At the r2SCAN+D4 level, V_Zn^0 in BeZnO2 [P3m1] (36-atom host supercell) shows a total magnetization of the cell of 2 μB and a largest atomic spin magnetic moment of 0.348 μB.
At the PBEsol level, Cu2Ti3CrS8 [R-3m] shows a theoretical density of 4.046 g cm⁻³, an average nearest-neighbor distance ⟨dNN⟩ of 2.268 angstrom, a cell parameter a of 6.920 angstrom, a unit-cell parameter c of 17.20 angstrom, an average distance from Ti to its 6 nearest neighbors of 2.421 angstrom and an average distance from Cr to its 6 nearest neighbors of 2.382 angstrom.
At the PBEsol level, Si_Te^0 in a sheet of SiTe2 (supercell size: 36 atoms, chemical potential limit: Te-rich) (remark: doubtful: it includes the strain energy of another functional's geometry) shows a formation energy of 0.25 eV.
At the r2SCAN+rVV10 level, Al8C3Si3 [P-1] shows an electronic density of states near the Fermi level (within about 0.4 eV) of 0.243 states/eV per atom.
At the SevenNet-0 (machine-learned potential) level, V_O^0 (6-fold site) in hexagonal La2O3 (supercell size: 30 atoms, chemical potential limit: La-rich) shows a formation energy of 0.20 eV.
According to MACE-MPA-0 (machine-learned potential), L12 Fe3Ge has a V/N of 12.2 Å^3/atom. As measured, Fe3Ge (P63/mmc) has a volume of 12.21 Å³/atom (diffraction).
According to PBE+D3(BJ), a 2D sheet of Bi4Sb2Te9 [C2/m] (N = 2 layers) has an average nearest-neighbor distance ⟨dNN⟩ of 3.057 angstrom, a vertical distance between the top and bottom atoms of 17.78 angstrom and an average spacing between adjacent layers of 10.15 angstrom.
At the PBE level, In2O3(100) [Pbcn] (8.0 Å thick film) (remark: doubtful: it includes the strain energy of another functional's geometry) shows a specific surface energy of 1.02 J/m².
According to r2SCAN, a neutral As vacancy (site 2 of 5) in In7P2As5 [R3m] (42-atom cell) (remark: doubtful) has a total magnetization of the cell of 0.989 μB.
According to SevenNet-l3i5 (machine-learned potential), Hg2Zn2Se2TeS [R3m] (remark: doubtful: the cell and its end members may not have kept one structure) has an alloy formation enthalpy from the R3m parent compounds HgZnSeTe and HgZnSeS of 14.34 meV atom⁻¹.
According to optB88-vdW, Zr2CSi [Pmc2_1] (remark: doubtful: it includes the strain energy of another functional's geometry) has a formation energy per atom of -0.46 eV atom⁻¹.
According to PBE, wurtzite SiGe(10-10) (16.9 Å film with H-terminated surfaces) has an electron affinity χ of 3.66 eV.
According to EAM (force field), the (001) surface of Fe2Ni3 [Immm] (6.3 Å film) has a specific surface energy of 1.96 J/m².
At the PBEsol level, body-centered cubic Mo(111) (7.2 Å thick film) shows a specific surface energy of 3.45 J/m². In the lab, Mo (Im-3m) shows a mean surface energy of 1.96 J/m² (solid at melting point).
At the PBEsol level, PtPd3Ni2Si3(010) [Amm2] (5.3 Å thick film) shows a specific surface energy of 2.15 J/m².
At the PBE level, the (001) surface of rutile WO2 [P42/mnm] (4.1 Å film) shows a specific surface energy of 1.71 J/m².